Computed values

compound, symmetry, case, theory, remark, result, experimental value
NaLiHfWO6, "R3, No. 146", -, DFT (PBE), -, theoretical band gap 2.78 eV, -
Sn2GePb(11-20), "P3m1, No. 156", t_film = 6.9 Å, DFT (PBE), -, work function 4.16 eV, -
Na2Bi2S3O, "Imm2, No. 44", -, DFT (r2SCAN), doubtful: the gap is so narrow that the bands may be inverted, mean electron effective mass 0.41 electron masses, -
delafossite CuInO2, R-3m, "(10-10) surface, 4.8 Å film", DFT (PBEsol), doubtful: it includes the strain energy of another functional's geometry, surface energy 1.43 J/m², -
tungsten(111), -, t_film = 3.6 Å, DFT (PBEsol), -, surface energy 3.87 J/m², W (Im-3m): mean surface energy 2.9 J/m²
CrMo3C2N2, "P-3m1, No. 164", "S_{N}, 1 out of 8", LAK, doubtful, density of states within about 0.4 eV of the Fermi level 0.346 states/eV per atom, -
L10 CoPt(101), -, t_film = 13.1 Å, DFT (PBE), -, work function 5.18 eV, -
In2Ga2AlSb5(11-20), "R3m, No. 160", t_film = 4.5 Å, DFT (PBE), -, ionization potential 4.89 eV, -
copper indium diselenide, "P3m1, No. 156", -, DFT (PBE), -, lattice constant a 4.148 Å; lattice constant c 6.853 Å, -
K2WBr3Cl3, "Fmm2, No. 42", -, DFT (PBEsol), doubtful: it includes the strain energy of another functional's geometry, energy of mixing from K2WCl6 and K2WBr6 in the Fm-3m structure 4.251 meV/atom, -
W2Se3Te, "Pmc21, No. 26", "atomically thin sheet, 1 monolayer", PET-OMat-S+D3(BJ) (machine-learned potential), -, cleavage energy 0.56 J/m², -
BiSbTe3, -, "Sn_{Sb} in a sheet, 1 out of 4", DFT (PBE), doubtful, work function 4.87 eV, -
PtNiSi(110), "F-43m, No. 216", t_film = 5.9 Å, DFT (PBE), -, work function 4.85 eV, -
otavite (cadmium carbonate), -, -, PBE+D3(BJ), -, volume 11.7 Å³ per atom, volume 11.39 Å³/atom (diffraction)
Cu3BrI2, "Imm2, No. 44", -, PET-OMAD-S (machine-learned potential), -, shear modulus (Hill average) 14.55 GPa; Young's modulus (Hill average) 39.82 GPa; Poisson's ratio (Hill average) 0.368; longitudinal speed of sound in a polycrystal 3.451 km/s; transverse speed of sound in a polycrystal 1.578 km/s; elastic Debye temperature 181.5 K, -
Ta2Mo2Se5S3, -, atomically thin sheet, DFT (PBEsol), -, mean distance to the nearest neighbour 2.463 Å; height between the outermost atoms 3.425 Å; lattice constant a 6.619 Å; lattice constant b 11.46 Å; mean distance from Mo to its 6 nearest neighbours 2.494 Å; mean distance from Ta to its 6 nearest neighbours 2.514 Å, -
GeTe, -, "Ga substituting for Ge in a sheet, 25% Ga", DFT (PBE), doubtful, work function 4.20 eV, -
zinc-blende ScN, F-43m, -, DFT (LDA), doubtful, hole mass (harmonic mean over directions) 1.709 m_e, -
IrPd2NiGe2(001), "P-4m2, No. 115", t_film = 6.4 Å, r2SCAN+rVV10, -, work function 4.78 eV, -
InGaS3, "R3c, No. 161", -, PET-OMat-S (machine-learned potential), -, volume 20.8 Å³ per atom, -
bcc indium(001), -, t_film = 5.7 Å, DFT (PBE), doubtful, density of states within about 0.2 eV of the Fermi level 0.599 states/eV per atom, -
BaCuNiAs2(100), "I-4m2, No. 119", t_film = 4.2 Å, DFT (LDA), -, work function 4.69 eV, -
Li4Zn4As3P, P-43m, -, DFT (LDA), -, longitudinal speed of sound in a polycrystal 5.496 km/s; transverse speed of sound in a polycrystal 3.276 km/s; elastic Debye temperature 428.8 K, -
CoAs, Pnma, "(010) surface, 5.2 Å film", DFT (PBE), -, surface energy 1.28 J/m², -
CdSb4, P21/c, -, PET-OMat-S (machine-learned potential), -, volume 34.0 Å³ per atom, -
GeSiO4(100), "Cmmm, No. 65", t_film = 15.3 Å, WC, doubtful: it includes the strain energy of another functional's geometry, surface energy 1.48 J/m², -
Al5GaN6, P31m, "neutral N vacancy (site 3 of 3), 36-atom cell, from the pure elements", SevenNet-l3i5+D3(BJ) (machine-learned potential), -, formation energy 5.76 eV, -
In3P2As(11-20), "P3m1, No. 156", t_film = 4.2 Å, DFT (PBEsol), -, ionization potential 5.30 eV, -
rutile vanadium dioxide, -, -, MACE-MPA-0 (machine-learned potential), -, volume 10.3 Å³ per atom, volume 9.77 Å³/atom (diffraction)
Cr3B4(100), "Immm, No. 71", t_film = 7.3 Å, DFT (PBE), doubtful, work function 4.70 eV, Cr3B4 (Immm): work function 3.1 eV (thermionic emission)
Ti3Pd5, "P4/mmm, No. 123", -, DFT (r2SCAN), -, density of states within about 0.4 eV of the Fermi level 0.710 states/eV per atom, -
Ga3AlO6, "Cm, No. 8", "V_{O}[0] (site 6 of 6), 30-atom cell, chemical potentials of the pure elements", DFT (PBEsol), -, formation energy 4.98 eV, -